DFT results

| compound | space group | case | experimental value | method | remark | volume [Å³/atom] |
|---|---|---|---|---|---|---|
| Ti | P6/mmm, #191 | uniaxially strained by +1.5% along [0001] | unstrained Ti (P63/mmc): volume 17.66 Å³/atom (diffraction) | LDA | - | 16 |
| Li₂TiF₆ (lithium titanium fluoride) | Fm-3m, #225 | - | Li2TiF6 (P42/mnm): volume 10.64 Å³/atom (diffraction) | r2SCAN | - | 12 |
| La2Te2S | R-3m | - | - | r²SCAN+D3(BJ) | - | 36 |
| Al₅N₄P | Imm2, #44 | - | - | r2SCAN | - | 12 |
| VGaO₂ (vanadium gallium oxide) | R-3m, #166 | - | - | r2SCAN | doubtful: the cells may be in different spin or electronic states, so their differences needn't come from the stated change | 11 |
| Sc₂PBi | P6₃/mmc, #194 | (11-20)-plane biaxial strain: +1% | - | HSE06 | - | 23 |
| In₄Bi intermetallic | P-3m1, #164 | - | - | r²SCAN+SOC | - | 28 |
| ordered Ge₀.₅Si₂.₅C | R3m, #160 | - | - | PET-MAD-S 1.6 (machine-learned potential) | - | 15 |
| La₂PtSi₂Ge | Pmm2, #25 | - | - | PBEsol | - | 22 |
| MgAl2Se4 | I-42m | +3% biaxial strain in the (001) plane | - | LDA | - | 25 |
| RhSbO4 | Cmmm | - | - | MS-PBEl | - | 11 |
| ordered W₀.₅Mo₀.₅Al₅ | P312, #149 | - | - | PET-OMat-S (machine-learned potential) | - | 15 |
| Ca₃WO₆ (calcium tungsten oxide) | P2₁/c, #14 | (100)-plane biaxial strain: +2.4% | unstrained Ca3WO6 (P21/c): volume 12.91 Å³/atom (diffraction) | r²SCAN+D3(BJ)-ATM | - | 13 |
| ZnHgSi₂O₆ | R3, #146 | - | - | HSE12+SOC | - | 9 |
| CaMg5P4 | P-3m1 | - | - | r2SCAN | - | 20 |
| Ba₂LaTaO₆ (barium lanthanum tantalum oxide) | C2/m, #12 | at p = 10 GPa | - | r²SCAN+D3(BJ)+SOC | - | 15 |
| Al₃In₂P₄Sb | P1, #1 | - | - | r2SCAN | - | 24 |
| ZrPb₂ intermetallic | P2₁/m, #11 | - | - | r2SCAN | - | 25 |
| Na₂Li₂Ca₄SbAsP₂ | Pm, #6 | - | - | HSE06 | - | 26 |
| TaTi₂AlB (tantalum titanium aluminum boride) | P4/mmm, #123 | - | - | LDA | - | 15 |
| Sc3ZnAl2 | P4/mmm | - | - | LDA | - | 18 |
| NaTlSe₂S | Cm, #8 | - | - | r2SCAN | - | 28 |
| Ti₆Zn₄AlCd intermetallic | C2/m, #12 | - | - | PET-OMat-S (machine-learned potential) | - | 16 |
| LaRhP (lanthanum rhodium phosphide) | I4₁md, #109 | uniaxially strained by -1.6% along [110] | - | HSE06 | - | 20 |
| Sn₂GaO (tin gallium oxide) | R3m, #160 | - | - | HSE06 | - | 22 |
| vacancy-ordered double perovskite Rb₂SeBr₆ | - | - | - | r2SCAN | - | 33 |
| LaIrGeN | P4/nmm, #129 | - | - | PET-OMat-S (machine-learned potential) | - | 18 |
| Al₄NP₃ | Amm2, #38 | (001)-plane biaxial strain: -0.75% | - | PET-OMAD-S (machine-learned potential) | - | 17 |
| CaWO₄ (calcium tungsten oxide) | P2/c, #13 | (100)-plane biaxial strain: +0.8% | unstrained CaWO4 (I41/a): volume 13.03 Å³/atom (diffraction) | vdW-DF-cx | - | 13 |
| PtTe | R3m | - | PtTe (P63/mmc): volume 19.93 Å³/atom (diffraction) | optB88-vdW | - | 24 |
| Zn₂Sn₂PAs₃ | C2, #5 | - | - | HSE06 | - | 25 |
| ordered MoAs₀.₅P₀.₅ | Pmc2₁, #26 | - | - | r2SCAN | - | 15 |